Simulation summary

Compound	Symmetry	Case	Functional	Remark	Result	measured
ordered Ge$_{0.125}$Si$_{0.875}$	R3m, No. 160	neutral point defect $\mathrm{O_{i}}$, periodic cell with 32 atoms	HSE06	-	calculated largest E$_g$ near the Fermi energy 1.097 eV; calculated occupied-unoccupied gap 1.097 eV	-
4H-SiC	P63mc	N substituting for C (site 1 of 2), 25% N	r2SCAN	-	calculated largest E$_g$ near the Fermi energy 1.926 eV; calculated occupied-unoccupied gap 0.000 eV	undoped SiC (4H, P63mc): band gap 3.3 eV
O3-NaRhO$_2$	-	point defect $\mathrm{Ca_{Na}}$, with 14.3% calcium	LDA	-	calculated largest E$_g$ near the Fermi energy 1.172 eV; calculated occupied-unoccupied gap 0.000 eV	undoped NaRhO2 (R-3m): band gap 1.8 eV (298 K, UV-vis diffuse reflectance)
Ga$_2$AlN$_3$	P3m1, No. 156	point defect $\mathrm{O_{N}}$ (site 1 of 6), 1 out of 24	LDA	-	calculated largest E$_g$ near the Fermi energy 2.198 eV; calculated occupied-unoccupied gap 0.000 eV	Ga2AlN3 (alloy, P63mc): band gap 4.09 eV (film, photoluminescence peak)
Ge$_6$S$_3$Se$_2$Te	P3m1, No. 156	-	HSE06	-	calculated largest E$_g$ near the Fermi energy 0.399 eV; calculated occupied-unoccupied gap 0.399 eV	-
GaAl$_5$P$_4$Sb$_2$	P1, No. 1	point defect $\mathrm{S_{Sb}}$ (next to 4 Al), 1 out of 4	r2SCAN	-	calculated largest E$_g$ near the Fermi energy 1.040 eV; calculated occupied-unoccupied gap 0.000 eV	-
α-PbF$_2$	-	point defect $\mathrm{In_{Pb}}$, with 12.5% indium	PBE0@PBE	-	calculated largest E$_g$ near the Fermi energy 2.750 eV; calculated occupied-unoccupied gap 2.082 eV; net spin magnetic moment per cell 1 μB; maximum spin magnetic moment on a single atom 0.306 μB	undoped PbF2 (CaF2 type, Fm-3m): band gap 5.0 eV (approximate)
SnPtS$_4$	P2/m, No. 10	-	LDA	-	calculated largest E$_g$ near the Fermi energy 0.568 eV; calculated occupied-unoccupied gap 0.568 eV	-
GaAlO$_3$	Cm, No. 8	-	HSE06+D3(BJ)	-	calculated largest E$_g$ near the Fermi energy 5.043 eV; calculated occupied-unoccupied gap 5.043 eV	GaAlO3 (alloy, R-3c): band gap 6.45 eV (film, XPS energy-loss onset)
LaYO$_3$	P3m1, No. 156	neutral point defect $\mathrm{Y_{La}}$, +2% biaxial strain in the (0001) plane, 30-atom supercell	HSE06@PBE	-	calculated largest E$_g$ near the Fermi energy 5.668 eV; calculated occupied-unoccupied gap 5.668 eV	-
ordered In$_{0.5}$Ga$_{0.5}$S$_{0.5}$Se$_{0.5}$	R3m, No. 160	point defect $\mathrm{Mg_{In}}$, 1 out of 7	PBE+D3(BJ)	-	calculated largest E$_g$ near the Fermi energy 0.405 eV; calculated occupied-unoccupied gap 0.000 eV	-
rutile GeO$_2$	-	neutral point defect $\mathrm{V_{Ge}}$, -2% biaxial strain in the (001) plane, 24-atom supercell	HSE06	-	calculated largest E$_g$ near the Fermi energy 0.958 eV; calculated occupied-unoccupied gap 0.000 eV; net spin magnetic moment per cell 4 μB; maximum spin magnetic moment on a single atom 0.544 μB	undoped GeO2 (rutile, P42/mnm): band gap 4.6 eV
Al$_3$As$_2$P	P3m1, No. 156	point defect $\mathrm{Fe_{Al}}$ (next to 3 As and 1 P), 1 out of 12	HSE06	-	calculated largest E$_g$ near the Fermi energy 1.051 eV; calculated occupied-unoccupied gap 1.051 eV; net spin magnetic moment per cell 5 μB; maximum spin magnetic moment on a single atom 3.756 μB	-
α-quartz SiO$_2$	-	-	PBE	-	calculated largest E$_g$ near the Fermi energy 5.678 eV; calculated occupied-unoccupied gap 5.678 eV	band gap 9.0 eV (quartz, approximate)
Cd$_6$SSe$_5$	Cm, No. 8	-	HSE06@PBE	-	calculated largest E$_g$ near the Fermi energy 1.451 eV; calculated occupied-unoccupied gap 1.451 eV	-
spinel CdIn2O4	Fd-3m	Ga substituting for Cd, 1 in 4	PBE	-	calculated largest E$_g$ near the Fermi energy 0.667 eV; calculated occupied-unoccupied gap 0.000 eV	-
Si	-	point defect $\mathrm{As_{Si}}$, 1 out of 54	PBEsol	-	calculated largest E$_g$ near the Fermi energy 0.357 eV; calculated occupied-unoccupied gap 0.000 eV	undoped Si (cubic, Fd-3m): band gap 1.11 eV
BeZnSe2	P3m1	neutral Be-on-Zn antisite, 36-atom cell	r2SCAN	-	calculated largest E$_g$ near the Fermi energy 2.808 eV; calculated occupied-unoccupied gap 2.808 eV	-
SrWO4	I41/amd	V substituting for W, 12.5% V	r2SCANh	-	calculated largest E$_g$ near the Fermi energy 4.051 eV; calculated occupied-unoccupied gap 1.025 eV; net spin magnetic moment per cell 1 μB; maximum spin magnetic moment on a single atom 0.256 μB	-
fluorite CaF$_2$	-	point defect $\mathrm{O_{F}}$, 1 out of 16	PBEsol	doubtful: the cells may differ in a second way, such as a distortion that only some of them made, so their differences needn't come from the stated change	calculated largest E$_g$ near the Fermi energy 5.965 eV; calculated occupied-unoccupied gap 0.000 eV	undoped CaF2 (Fm-3m): band gap 12.1 eV (bulk)
Ge$_3$N$_4$	I$\bar{4}$3d, No. 220	-	LDA	-	calculated largest E$_g$ near the Fermi energy 1.982 eV; calculated occupied-unoccupied gap 1.982 eV	-
ordered W$_{0.25}$Mo$_{0.75}$Se$_{0.5}$Te$_{1.5}$	P3m1, No. 156	-	LDA	-	calculated largest E$_g$ near the Fermi energy 0.216 eV; calculated occupied-unoccupied gap 0.216 eV	-
GaP	P3m1	Cd substituting for Ga, 1 in 18	PBEsol	-	calculated largest E$_g$ near the Fermi energy 1.171 eV; calculated occupied-unoccupied gap 0.000 eV	undoped GaP (phase not stated): band gap 2.26 eV (near room temperature)
Se	P3$_1$21, No. 152	-	LDA	-	calculated largest E$_g$ near the Fermi energy 0.361 eV; calculated occupied-unoccupied gap 0.361 eV	band gap 1.8 eV (298 K)